With DFT-PBEsol, we obtain for the (010) surface of FeNiB2 (space group Pmn21) (15.3 Å film) an E_vac − EF of 4.6 eV.
With DFT-PBE, we obtain for the body-centered cubic Ta (111) surface (film thickness 5.7 Å) an E_vac − EF of 3.7 eV. In experiments on it, the work function is 4 eV (bcc, single crystal, (111) face, thermionic emission).
Calculations on the (100) surface of MoRuAl4 (space group Cmmm) (9.1 Å film) with vdW-DF-cx yield an E_vac − EF of 4.2 eV.
With DFT-PBEsol, we obtain for the (0001) surface of Tl (space group P63/mmc) (5.6 Å film) an E_vac − EF of 3.8 eV. Experimentally, Tl (P63/mmc) has a work function of 3.8 eV (photoelectric).
With DFT-PBEsol, we obtain for a (111) thin film of Co (thickness t ≈ 10 Å) an E_vac − EF of 5.2 eV.
With DFT-r2SCAN, we obtain for the B20 NiSi (001) surface (space group P2_13) (film thickness 11.2 Å) an E_vac − EF of 4.8 eV. In experiments on NiSi (Pnma), the work function is 4.82 eV.
With DFT-PBEsol, we obtain for the monoclinic TiVSi4 (010) surface (space group P2_1/m) (film thickness 5.3 Å) an E_vac − EF of 4.6 eV.
Calculations on the monoclinic HfTi3N4 (010) surface (space group C2/m) (film thickness 4.6 Å) with DFT-r2SCAN yield an E_vac − EF of 3.2 eV.
Calculations on a (110) thin film of Sn (ca. 10 Å thick, outermost tin exchanged for silicon) with DFT-PBE yield an E_vac − EF of 4.8 eV.
Calculations on the trigonal Pd3CuSn4 (10-10) surface (space group P-3m1) (film thickness 7.1 Å) with r2SCAN+D3(BJ)-ATM yield an E_vac − EF of 4.2 eV.
Calculations on the (010) surface of NaMnH4 (space group Cmmm) (10.2 Å film) with DFT-PBEsol yield an E_vac − EF of 4.5 eV.
Calculations on the C16 Al2Cu (101) surface (film thickness 11.3 Å) with DFT-PBEsol yield an E_vac − EF of 4.6 eV.
Calculations on the (11-20) surface of ZnSnPAs (space group R3m) (6.2 Å film) with DFT-PBEsol yield an E_vac − EF of 5.2 eV.
Calculations on a (110) thin film of LaAu (ca. 10 Å thick, outermost lanthanum exchanged for yttrium) with DFT-PBEsol yield an E_vac − EF of 3.3 eV.
Calculations on the monoclinic TaWGe2Si2 (100) surface (space group C2/m) (film thickness 12.3 Å) with DFT-PBE yield an E_vac − EF of 4.2 eV.
Calculations on the B1 NbC (001) surface (film thickness 9.0 Å) with DFT-r2SCAN yield an E_vac − EF of 3.5 eV. In the lab, NbC (Fm-3m) shows a work function of 4.1 eV.
With DFT (LDA), we obtain for the (100) surface of MnGaGe (space group P4/nmm) (9.9 Å film) an E_vac − EF of 4.8 eV.
With DFT-PBEsol, we obtain for the β-Ag2Te (001) surface (film thickness 3.8 Å) (remark: doubtful) an E_vac − EF of 3.8 eV.
Calculations on the orthorhombic TiSi (100) surface (space group Cmmm) (film thickness 7.2 Å) with DFT-PBEsol yield an E_vac − EF of 3.9 eV.
Calculations on the tetragonal Co2PtNiAl4 (110) surface (space group P4/mmm) (film thickness 8.0 Å) with DFT-PBEsol yield an E_vac − EF of 5.0 eV.
Calculations on a sheet of NbMoSe4 (space group Cm) (3 layers) with DFT (LDA) yield an E_vac − EF of 5.8 eV.
With DFT (LDA), we obtain for the orthorhombic Mn3S2Se (010) surface (space group Immm) (film thickness 4.9 Å) an E_vac − EF of 4.7 eV.
Calculations on a sheet of TaSnSe4 (space group P2/m) (2 layers) with DFT-PBE yield an E_vac − EF of 5.3 eV.
With DFT-r2SCAN, we obtain for the (100) surface of ThPd2Si2 (space group I4/mmm) (8.4 Å film) an E_vac − EF of 4.2 eV.